DFT results

When Ca₂Ga₃Si (Cm) is calculated with r²SCAN+D3(BJ), the enthalpy of formation is -0.52 eV atom⁻¹.
When alpha-NiS is calculated with BLYP (remark: doubtful), the Fermi velocity averaged over the Fermi surface is 3.175 10⁵ m/s.
When Hf₂TiN (P6₃/mmc) is calculated with MACE-MPA-0 (machine-learned potential), the enthalpy of formation is -0.90 eV atom⁻¹.
When Bi₂Si₂O₇ (C2/m) (at 12 GPa) is calculated with Hartree-Fock, the calculated smallest valence-to-conduction band gap at the same k-point is 11.06 eV.
We ran r²SCAN+D3(BJ) on TiClI₃ (P6₃mc) (at 1.5 GPa) and found that its mean atomic volume is 36.3 Å^3/atom.
We ran hybrid DFT (HSE06) on Cd₄HgS₅ (I-4m2) (remark: without LO-TO splitting) and found that its highest Γ-point phonon frequency is 292 cm-1.
We ran DFT (LDA) on MoV2S6 (R-3) and found that its density of states within about 0.2 eV of the Fermi energy is 0.621 states/eV per atom.
We ran DFT (r2SCAN) on KLaS2 (R-3m) and found that its mean atomic volume is 29.2 Å^3/atom. In the lab, it shows a volume of 28.79 Å³/atom (300 K, diffraction).
We ran HSE06+D3 on SnH₄ (C2/c) (remark: doubtful: two programs disagree under rVV10) and found that its lattice parameter b is 4.646 Å. Experimentally, SnH4 (C2/c) has a = 8.874, b = 4.547, c = 8.757 Å (5 K, neutron powder diffraction, on the paper's own axes).
When Ni₂MoWGe₄Si₄ (C222) (on the lattice of Ti2MoWGe4Si4) is calculated with vdW-DF3-opt2, the density of states within about 0.4 eV of the Fermi energy is 0.672 states/eV per atom.
When MnGaSi (I4/mmm) is calculated with DFT (r2SCAN), the cell length a is 2.941 Å, the c-axis lattice parameter is 18.32 Å, the density ρ is 6.403 g/cm^3, the mean NN distance is 2.398 Å, the minimum distance from Si to its nearest neighbors is 2.335 Å and the maximum distance from Si to its first-shell neighbors is 2.941 Å.
We ran optPBE-vdW on AlIn₃NP₃ (Cm) and found that its calculated electronic band gap is 0.00 eV.
We ran hybrid DFT (HSE06) on Ba₂ScO₃F (P4/nmm) (-1.6% uniaxial strain along [001]) and found that its mean transverse strain ε_trans is 0.435 %.
We ran DFT-PBEsol on CuMg₂GaS₄ (I-4) and found that its enthalpy of formation is -1.00 eV atom⁻¹.
We ran PET-MAD-S 1.6 (machine-learned potential) on Ag₂CdGeSe₄ (I-4) (remark: without LO-TO splitting) and found that its highest Γ-point phonon frequency is 251 cm-1.
When AgGaGeO₄ (I-4) is calculated with TASK (remark: doubtful), the harmonic average of the effective mass of holes over crystal directions is 3.654 m_e.
We ran rev-vdW-DF2 on BaSrPdSi (R3m) and found that its mean atomic volume is 34.5 Å^3/atom.
We ran DFT (r2SCAN) on Hf₂ZrS₆ (Cm) and found that its mean atomic volume is 22.8 Å^3/atom.
When SnSi₂ (I4₁/amd) (-2.25% biaxial strain in the (001) plane) is calculated with DFT (r2SCAN), the lattice strain Δd/d_0 of the (001) planes is 1.712 %.
We ran TM on B5NAs4 (Imm2) and found that its harmonic average of the effective mass of holes over crystal directions is 0.240 m_e.
When Y₃Zn₂Al (P4/mmm) is calculated with GAM, the lowest zone-center optical phonon frequency (negative if imaginary) is 100.4 cm-1.
When TaAu₃Zn₂ (P4/mmm) is calculated with DFT-PBEsol, the bulk elastic modulus is 162 GPa.
When Cs₂Na₂TiTe₄ (C222) is calculated with MACE-MPA-0 (machine-learned potential) (remark: without LO-TO splitting), the highest Γ-point phonon frequency is 284 cm-1.
When Hf4Zr (I4/m) is calculated with SevenNet-l3i5 (machine-learned potential), the mean atomic volume is 22.7 Å^3/atom.
When TaPd₅ (Cmmm) (+0.8% biaxial strain in the (010) plane) is calculated with DFT-PBEsol, the lowest zone-center optical phonon frequency (negative if imaginary) is 104.9 cm-1.
We ran DFT (r2SCAN) on Sc₂Al₂AsS₃ (Imm2) and found that its density ρ is 3.575 g/cm^3, its mean NN distance is 2.567 Å, its cell length a is 5.181 Å, its lattice parameter b is 5.323 Å, its c-axis lattice parameter is 10.61 Å and its mean interatomic distance between scandium and its 6 nearest neighbouring atoms is 2.649 Å.
When Al₄As₃Bi (P-43m) is calculated with GW (G₀W₀@r²SCAN), the calculated electronic band gap is 1.14 eV.
When Y₃Ag₂Al (P4/mmm) is calculated with SevenNet-l3i5 (machine-learned potential), the bulk elastic modulus is 68 GPa.
When Ag₂CdZrS₄ (I-42m) (-1.5% biaxial strain in the (100) plane) is calculated with PET-MAD-S 1.6 (machine-learned potential), the E_strain is 1.040 meV per atom and the average in-plane stress (tensile positive) is -0.462 GPa.
When Pt₆SiGe₃ (C2/m) (+1.6% uniaxial strain along [100]) is calculated with DFT (r2SCAN), the density of states within about 0.2 eV of the Fermi energy is 0.357 states/eV per atom, the E_strain is 1.815 meV per atom and the uniaxial normal stress (compression negative) is 2.201 GPa.
We ran DFT-PBEsol on Tl₂SrPbBr₆ (R3) and found that its calculated electronic band gap is 3.33 eV.
When ZrScSb (P4/nmm) is calculated with hybrid DFT (HSE06), the density of states within about 0.4 eV of the Fermi energy is 0.686 states/eV per atom and the energy of mixing ΔE_mix (reference states: Sc₂Sb and Zr₂Sb, both in space group P4/nmm) is 69.54 meV per atom.